| formula | space group | system | functional | remark | result | expt. |
|---|---|---|---|---|---|---|
| PtSe | R3m | +3% biaxial strain in the (0001) plane, other dimensions held | PET-OMAD-S (machine-learned potential) | - | ΔE vs. the undeformed cell 27.22 meV atom⁻¹; half-trace of the in-plane stress tensor (compression negative) 7.072 GPa | - |
| ordered ZrIn$_{0.5}$Al$_{0.5}$ | No. 123 | - | DFT (LDA) | - | density of states within about 0.2 eV of the Fermi energy 0.699 states/eV per atom; mean Fermi speed 4.155 10⁵ m/s | - |
| ZrPdAuSn | No. 216 | - | PET-MAD-S 1.6 (machine-learned potential) | - | formation enthalpy -0.57 eV per atom | - |
| Sc$_3$C | No. 166 | - | DFT-PBEsol | - | K$_0$ 72 GPa | - |
| RhNiCuIn | No. 216 | - | DFT-r2SCAN | - | volume 13.9 Å^3/atom | - |
| NbNi | No. 51 | - | DFT-PBEsol | - | volume 13.8 Å^3/atom | - |
| L12 Ni$_3$Ge | No. 221 | uniaxial [111] strain of +0.8% | DFT (LDA) | - | lowest zone-center optical phonon frequency (negative if imaginary) 168.7 1/cm | - |
| ScAs3Se6 | R3m | - | HSE06+D3(BJ) | - | computed minimum direct energy gap 1.109 eV | - |
| Ti2SSeTe2 | P3m1 | - | r2SCAN+rVV10 | - | lowest zone-center optical phonon frequency (negative if imaginary) 23.30 1/cm | - |
| SrPd2GeP | I4mm | - | DFT-HSE06 | without LO-TO splitting | highest optical phonon frequency at Γ 272 1/cm | - |
| Ga$_2$Al$_3$P$_3$As$_2$ | No. 44 | - | DFT-r2SCAN | - | volume 21.3 Å^3/atom | - |
| ordered ZnS$_{0.75}$Te$_{0.25}$ | No. 8 | - | DFT (LDA) | - | computed bandgap 0.70 eV | - |
| B2PAs | Pmc21 | - | DFT-HSE06 | without LO-TO splitting | highest optical phonon frequency at Γ 794 1/cm | - |
| chalcopyrite MgGeP$_2$ | - | under biaxial strain of +2% in the (100) plane | DFT (LDA) | - | volume 21.9 Å^3/atom | - |
| MgBeGe$_2$As$_4$ | No. 82 | - | DFT-PBEsol | without LO-TO splitting | highest optical phonon frequency at Γ 485 1/cm | - |
| B$_5$PAs$_3$Sb | No. 160 | - | DFT-HSE06 | - | computed minimum direct energy gap 2.335 eV | - |
| KAg$_3$ZrSe$_4$ | No. 215 | [110] axis strained by +1.6%, remaining dimensions unchanged | DFT-PBEsol | without LO-TO splitting | highest optical phonon frequency at Γ 285 1/cm | - |
| AuInTe$_2$ | No. 122 | - | optB88-vdW | - | volume 34.8 Å^3/atom | - |
| CoGaGe | No. 216 | - | PBEsol+DMFT | - | long-time d-shell moment in the paramagnet (maximum over sites) 0.138 Bohr magnetons; maximum short-time (τ = 0) d-shell moment 1.340 Bohr magnetons; mass enhancement m*/m 1.258 | - |
| Ni3FeAl4 | P4/mmm | - | LDA (VWN) | - | density of states within about 0.2 eV of the Fermi energy 0.591 states/eV per atom | - |
| HgCl$_2$ | No. 156 | with the lattice vectors of HgBr$_2$ | DD-r2SCANH | - | computed minimum direct energy gap 4.551 eV | unstrained HgCl2 (Pnma): optical gap = 4.45 eV (300 K, optical absorption edge) |
| 1T-HfS2 | P-3m1 | +1.5% uniaxial strain along [11-20], other dimensions held | HSE06+D3(BJ) | - | computed bandgap 1.88 eV | unstrained HfS2 (P-3m1): band gap = 2.06 eV (20 K, transmittance and thermoreflectance) |
| Al3B3As4Sb2 | P3m1 | +1.5% biaxial strain in the (0001) plane | SG4 | doubtful: the k-mesh, or the interpolation on it, may be too coarse | volume 19.9 Å^3/atom | - |
| Ru2GeZn | P4/mmm | - | DFT-PBEsol | without LO-TO splitting | highest optical phonon frequency at Γ 228 1/cm | - |